- Pd$_2$NiTi$_3$Ge$_3$ in Amm2, orthorhombic: mBEEF volume 14.7 Å³/atom
- Zn$_3$CdTe$_4$ in P-4m2, tetragonal, (001) in-plane biaxial strain of +1.6%, no out-of-plane cell relaxation: DFT (LDA) energy relative to the unstrained cell 4.815 meV/atom, mean in-plane stress, positive in tension 1.592 GPa
- ZnLaSi in P6$_3$/mmc, hexagonal: PET-OMat-S (machine-learned potential) volume 22.6 Å³/atom
- Ba$_2$GeO$_4$ in Fddd, orthorhombic: rigid-ion Morse (force field) (remark: without LO-TO splitting) highest zone-center phonon frequency 860 cm-1
- Al$_6$As$_5$Sb in P3m1, trigonal: DFT-PBEsol lowest optical phonon at the zone centre (negative if imaginary) 38.82 cm⁻¹
- Hg4S3Se in Pmm2: hybrid DFT (HSE06) formation energy -0.26 eV/atom
- GaFe$_2$ in I4/mcm, tetragonal: DFT-PBEsol density of states within about 0.2 eV of the Fermi level 0.700 states/eV per atom, spin polarisation near the Fermi level -45.21 %, largest spin moment on one atom 2.361 μB
- OsHBr$_6$ in C2/m, monoclinic, external pressure of 8 GPa: HSE06+D3(BJ) theoretical band gap 0.00 eV
- GaCaH$_5$ in F-43m, cubic: DFT (r2SCAN) lowest optical phonon at the zone centre (negative if imaginary) -107.0 cm⁻¹
- Pb6CdSe7 in I4/mmm, -1% biaxial strain in the (110) plane: ωB97X (remark: doubtful: the k-mesh, or the interpolation on it, may be too coarse) theoretical smallest direct gap 7.539 eV
- AlPt$_3$ in P-6m2, hexagonal: DFT (r2SCAN) resistivity from phonons at 300 K (in the basal plane) 4.969 μΩ cm, resistivity from phonons at 300 K (along c) 12.38 μΩ cm, electron-phonon coupling constant λ 0.240, electrons' mean free path at 300 K 15.24 nm
- Ga$_3$Ni$_4$Mn in R-3m, rhombohedral: DFT (r2SCAN) volume 12.0 Å³/atom
- Cu$_7$Si in Fm-3m, cubic, uniaxial ε_[110] = +1%, ε$_⊥$ = 0: hybrid DFT (HSE06) lowest optical phonon at the zone centre (negative if imaginary) 77.04 cm⁻¹
- MgAgZn in P-6m2: hybrid DFT (HSE06) elastic Debye temperature 292.4 K
- NiTaSi in F-43m, cubic, (001) in-plane biaxial strain of +2%, no out-of-plane cell relaxation: WC density of states within about 0.2 eV of the Fermi level 0.775 states/eV per atom, mean Fermi velocity 3.663 10⁵ m/s
- wurtzite ZnO in P6$_3$mc, hexagonal, under uniaxial strain of -1% in the [11-20] direction: PET-OMat-S (machine-learned potential) volume 12.4 Å³/atom; vs expt.: unstrained ZnO (P63mc): volume = 11.80 Å³/atom (diffraction)